First-principles data

- SrMg3TiN4 (Cm, #8): r2SCAN with spin–orbit coupling r2SCAN+SOC band gap 2.70 eV
- TlMoO2(PO4) (Fddd, #70): r2SCAN with spin–orbit coupling r2SCAN+SOC band gap 2.95 eV
- Sr6Ta2O11 (P1, #1): r2SCAN with spin–orbit coupling r2SCAN+SOC band gap 4.28 eV
- K5In3F14 (P4/mnc, #128): r2SCAN with spin–orbit coupling r2SCAN+SOC band gap 5.70 eV
- Na2GeSiS4 (Pmn2_1, #31): r2SCAN with spin–orbit coupling r2SCAN+SOC band gap 2.49 eV
- Rb2SrCaCl6 (P2_1/c, #14): r2SCAN with spin–orbit coupling r2SCAN+SOC band gap 6.24 eV
- ZnGa2Cl6 (C2/c): r2SCAN with spin–orbit coupling r2SCAN+SOC band gap 3.93 eV
- Tl2SnO3 (Pnma, #62): r2SCAN with spin–orbit coupling r2SCAN+SOC band gap 1.39 eV
- AgMgInSe3 (Cm, #8): r2SCAN with spin–orbit coupling r2SCAN+SOC band gap 0.69 eV
- CuAuSe3S (P2_1/m, #11): r2SCAN with spin–orbit coupling r2SCAN+SOC band gap 0.12 eV
- Na5H7Se4O18 (P-1, #2): r2SCAN with spin–orbit coupling r2SCAN+SOC band gap 4.40 eV
- SrAsS3 (P2_1/c, #14): r2SCAN with spin–orbit coupling r2SCAN+SOC band gap 2.50 eV
- Cs2I4O11 (P2_1/c, #14): r2SCAN with spin–orbit coupling r2SCAN+SOC band gap 3.42 eV
- Ag3AuSeS (I2_13, #199): r2SCAN with spin–orbit coupling r2SCAN+SOC band gap 0.50 eV
- Mg2AuAlSe4 (I-42m, #121): r2SCAN with spin–orbit coupling r2SCAN+SOC band gap 1.64 eV
- Hf3O3N2 (Cm, #8): r2SCAN with spin–orbit coupling r2SCAN+SOC band gap 3.67 eV
- Na3Ca(CO3)(PO4) (P2_1/m, #11): r2SCAN with spin–orbit coupling r2SCAN+SOC band gap 5.01 eV
- YNbO4 (P2/c): r2SCAN with spin–orbit coupling r2SCAN+SOC band gap 3.88 eV; vs observed: YNbO4 (C2/c): optical gap 4.4 eV (at an unstated temperature, from Tauc plots of transmittance, on a single crystal)
- Rb2KAlCl6 (Fm-3m, #225): r2SCAN with spin–orbit coupling r2SCAN+SOC band gap 5.56 eV
- MgCd3(SeO3)4 (P-1, #2): r2SCAN with spin–orbit coupling r2SCAN+SOC band gap 4.32 eV
- C18H17ClO2S (P-1, #2): r2SCAN with spin–orbit coupling r2SCAN+SOC band gap 3.36 eV
- CaSi2O5 (P-1, #2): r2SCAN with spin–orbit coupling r2SCAN+SOC band gap 5.86 eV
- Ba4PbBr10 (Immm): r2SCAN with spin–orbit coupling r2SCAN+SOC band gap 3.28 eV
- KNaThBr6 (P-31c): r2SCAN with spin–orbit coupling r2SCAN+SOC band gap 4.37 eV
- MgPTe3 (R-3, #148): r2SCAN with spin–orbit coupling r2SCAN+SOC band gap 1.33 eV
- AuScO2 (R-3m, #166): r2SCAN with spin–orbit coupling r2SCAN+SOC band gap 2.05 eV
- Ca2SnTe3 (P-3m1): r2SCAN with spin–orbit coupling r2SCAN+SOC band gap 1.37 eV
- NaCHN4·H2O (Pmma): r2SCAN with spin–orbit coupling r2SCAN+SOC band gap 5.06 eV
- SiHTe (C2/m, #12): r2SCAN with spin–orbit coupling r2SCAN+SOC band gap 2.04 eV
- C2H6N8O3 (P-1, #2): r2SCAN with spin–orbit coupling r2SCAN+SOC band gap 2.04 eV
- Cs4Na2BiP (P-6m2, #187): r2SCAN with spin–orbit coupling r2SCAN+SOC band gap 0.24 eV
- sodalite-type Sr4Al6O12Te: r2SCAN with spin–orbit coupling r2SCAN+SOC band gap 3.10 eV